Simulation summary

compound & space group & case & experiment & theory & remark & result \\
\hline
SrAu$_{2}$Sn & #194 & - & - & r²SCAN & - & field gradient Vzz (Au) 13.6 ×10²¹ V/m²; field gradient's asymmetry (Au) 0.00 \\
SrFeRuO$_{6}$ & #149 & - & - & r2SCAN+U & - & rms displacement at 298 K (O, c) 0.097 Å; rms displacement at 298 K (O, perpendicular to c) 0.088 Å \\
cubic ZrO$_{2}$(111) covered by trigonal BiPO$_{4}$(10$\bar{1}$0) & - & - & - & r2SCAN+rVV10 with HSE06 band edges & - & valence offset (film less substrate) -0.33 eV; conduction offset (film less substrate) -0.41 eV \\
Ca$_{7}$Au$_{3}$ & #186 & - & - & r²SCAN & - & field gradient Vzz (Au) 12.6 ×10²¹ V/m²; field gradient's asymmetry (Au) 0.55; quadrupole coupling size (Au) 167 MHz; highest NQR line (Au) 87.8 MHz \\
Ca$_{3}$Ir$_{2}$Si$_{4}$ & #12 & Ir-193 Moessbauer spectrometry & - & r²SCAN & - & quadrupole splitting (Ir) -2.13 mm/s; field gradient Vzz (Ir) -12.9 ×10²¹ V/m²; field gradient's asymmetry (Ir) 0.67 \\
YFeSi$_{3}$ & #65 & - & - & r2SCAN + SOC & - & orbital moments (spins along a, Fe) 0.056 μB; orbital moments (spins along c, Fe) 0.048 μB \\
cuprite Cu$_{2}$O(110)/monoclinic HfS$_{3}$(001) stack & - & - & - & r2SCAN+rVV10 & - & work of separation 0.72 J/m²; interface dipole -1.01 eV \\
Fe on a CdTe(001) substrate & - & - & - & r²SCAN & - & interface energy 1.42 J/m² \\
zinc-blende InAs & F-43m & interstitial Mo & - & HSE & further charges may be stable & transition level above valence band (+3/+2) 0.06 eV; transition level below conduction band (+3/+2) 0.37 eV; transition level above valence band (+2/+1) 0.32 eV; transition level below conduction band (+2/+1) 0.11 eV \\
FeCoAl$_{2}$ & #51 & - & - & r2SCAN + SOC & - & orbital moments (spins along b, Co) 0.026 μB; orbital moments (spins along a, Fe) 0.055 μB; orbital moments (spins along a, Co) 0.029 μB \\
Ba$_{3}$(BO$_{3}$)P & #194 & valence-band holes & - & r2SCAN + SOC & - & Seebeck coefficient at 900 K (doping 1e+21 per cm³) 124 μV/K \\
Fr$_{2}$CoCl$_{5}$ & #107 & - & - & r2SCAN+U+rVV10 & - & electrons per atom (filled shells, Co 3d) 7.2; band centre from the valence band top (filled shells, Co 3d) -3.34 eV; electrons per atom (filled shells, Cl 3p) 5.6; band centre from the valence band top (filled shells, Cl 3p) -1.56 eV \\
LaAu2GaAl & I-4m2 & 197Au Mössbauer spectrum & - & r²SCAN & - & quadrupole splitting (Au) 0.16 mm/s; field gradient Vzz (Au) 1.31 ×10²¹ V/m²; field gradient's asymmetry (Au) 0.99 \\
LuBi$_{3}$O$_{6}$ & #148 & substitutional lead on the bismuth site, at the allowed chemical potentials that minimize its formation energy & - & r2SCAN with HSE06 band edges & further charges may be stable & formation energy with Fermi level in mid gap -0.12 eV \\
CdZn$_{3}$O$_{4}$ & #31 & - & CdZn3O4 (alloy, P63mc): band gap 2.46 eV (film, near-band-edge luminescence) & GW (G0W0 from r2SCAN) & - & calculated band gap 2.36 eV \\
Sr$_{4}$SbNTe & #63 & - & - & r2SCAN + SOC & The undoped crystal's own electrons and holes change the coefficient by 10 μV/K or more up to 10¹⁹ per cm³ at 900 K, and the second set's often at heavier doping and lower temperature too. Those values hang on the gap, and on giving electrons and holes the same relaxation time. r2SCAN usually makes a gap too narrow. HSE06 gives these bands a gap of 1.09 eV & undoped Seebeck coefficient (300 K) -313 μV/K \\
FeZnAl$_{2}$ & #123 & - & - & r²SCAN & - & fastest magnon speed 190 km/s \\
Sr$_{2}$IrPd$_{3}$Sn$_{4}$ & #115 & - & - & r²SCAN & - & quadrupole coupling size (Ir) 74.0 MHz; highest NQR line (Ir) 37.0 MHz \\
monoclinic Cs$_2$Ni$_2$S$_4$U & C2/m, #12 & - & - & r²SCAN & - & electrons per atom (filled shells, Cs 5p) 5.9; band centre from the Fermi level (filled shells, Cs 5p) -9.91 eV; electrons per atom (filled shells, Ni 3d) 8.8; band centre from the Fermi level (filled shells, Ni 3d) -1.87 eV; electrons per atom (filled shells, U 6d) 2.5; electrons per atom (filled shells, U 5f) 3.0 \\
Ge2SeS & Pmc21 & F on Se's site & - & DD-RSH-CAM & - & transition level above valence band (+1/-1) 1.07 eV; transition level below conduction band (+1/-1) 0.44 eV \\
HfFeIrSn & #216 & - & - & r2SCAN + SOC & - & orbital moments (spins along c, Fe) 0.052 μB; orbital moments (spins along a, Fe) 0.048 μB; orbital moments (spins along a, Ir) 0.009 μB \\
K$_{6}$PdAs$_{2}$ & #166 & - & - & r2SCAN+rVV10 shifted to the HSE06 gap & - & direct absorption at 589 nm 26 per μm \\
Rb$_{3}$Ce$_{2}$PuS$_{6}$ & #12 & - & - & r2SCAN+rVV10 & - & mean Bader charge (Rb) 0.80 e; mean Bader charge (Ce) 1.88 e; mean Bader charge (Pu) 1.84 e; mean Bader charge (S) -1.33 e \\
AgBiSeS & #186 & - & - & GW (G0W0 from r2SCAN) & - & calculated band gap 1.47 eV \\